Calculated properties

Li2HfO3 (space group C2/m); PBEsol; atomic volume: 10.1 Å3/atom
ZnTlAlSe2STe (space group P1); rVV10 (remark: doubtful: it includes the strain energy of another functional's geometry); mixing enthalpy with respect to P1 ZnTlAlSe3Te and P1 ZnTlAlS3Te: -1.575 meV/atom
Pb5SSeTe3 (space group R3m); r²SCAN (remark: doubtful); electron effective mass m*: 0.15 mₑ
MoCuAl2 (space group P4/mmm); SevenNet-l3i5 (machine-learned potential) (remark: without LO-TO splitting); maximum zone-center phonon frequency (no LO-TO splitting): 343 cm⁻¹
Cu2CdSiS2Se2 (space group Fmm2), at 1 GPa; SevenNet-l3i5 (machine-learned potential); softest optical mode frequency at q = 0 (negative if unstable): 46.59 cm⁻¹
TiMo3S2Se6 (space group P3m1), -3% biaxial strain in the (0001) plane; vdW-DF3-opt1; calculated band gap Eg: 0.00 eV
Sr2CN2F2 (space group P-3m1), +1% uniaxial strain along [1-100], other dimensions held; SevenNet-l3i5 (machine-learned potential) (remark: without LO-TO splitting); maximum zone-center phonon frequency (no LO-TO splitting): 2130 cm⁻¹
TiBr2Cl (space group P1); r²SCAN; net spin moment: 0.25 μB per atom
Ti3Cr2 (space group R-3m); LDA; atomic volume: 13.6 Å3/atom
Nb4V3WAl4 (space group P2/m); MACE-MPA-0 (machine-learned potential); transverse sound velocity vt of the polycrystalline aggregate: 3.183 km s⁻¹; Debye temperature (elastic): 418.5 K
La6MoO12 (space group R-3), +1.5% (10-10) biaxial strain, out-of-plane dimension fixed; PBEsol (remark: without LO-TO splitting); maximum zone-center phonon frequency (no LO-TO splitting): 690 cm⁻¹
TaW3Mo4 (space group Pmmm), under biaxial strain of -0.75% in the (100) plane; PET-OMat-S (machine-learned potential); atomic volume: 16.0 Å3/atom
LiSrAs (space group P6_3/mmc); WC; formation energy: -1.04 eV per atom
Sn2CSi (space group C2); rev-vdW-DF2; atomic volume: 20.6 Å3/atom
TiMoSb (space group I4mm); r²SCAN; electronic density of states near the Fermi level (within about 0.2 eV): 0.895 states/eV per atom; mean carrier speed at the Fermi energy: 3.786 10⁵ m/s; free-carrier plasma energy averaged over all directions: 5.036 eV; unscreened plasma energy in the basal plane: 4.438 eV; intraband plasma frequency ωp (E ∥ c): 6.057 eV; direction-averaged ρλ: 9.421 10⁻¹⁶ Ω m²
Ga4In2As5Sb (space group P3m1); optB88-vdW (remark: doubtful: it includes the strain energy of another functional's geometry); formation energy: -0.20 eV per atom
ZrGeO4 (zirconium germanate) (space group I4_1/a), under biaxial strain of -1.6% in the (100) plane; r²SCAN; atomic volume: 10.3 Å3/atom; vs experiment: unstrained ZrGeO4 (I41/a): volume = 10.41 Å³/atom (diffraction)
LaTaO4 (space group P2/c); HSE06; calculated Eg (direct): 5.827 eV
NbW2Mo (space group Fm-3m); RPA@r2SCAN; formation energy: -0.04 eV per atom
HfTeS4 (space group C2/m); HSE06+D3 (remark: without LO-TO splitting); maximum zone-center phonon frequency (no LO-TO splitting): 330 cm⁻¹
TiNi2 (space group Cmcm); r2SCAN+rVV10; formation energy: -0.40 eV per atom
antiperovskite Sr3SnO, -1.6% [001] uniaxial strain; r²SCAN; softest optical mode frequency at q = 0 (negative if unstable): 82.98 cm⁻¹
KPd2H (space group Fd-3m); PBEsol (remark: doubtful); static εr: 20.6
IrRh2 (space group P-3m1); r²SCAN; electronic density of states near the Fermi level (within about 0.2 eV): 1.124 states/eV per atom; mean carrier speed at the Fermi energy: 5.585 10⁵ m/s; free-carrier plasma energy averaged over all directions: 9.510 eV; unscreened plasma energy in the basal plane: 9.722 eV; intraband plasma frequency ωp (E ∥ c): 9.072 eV; direction-averaged ρλ: 3.863 10⁻¹⁶ Ω m²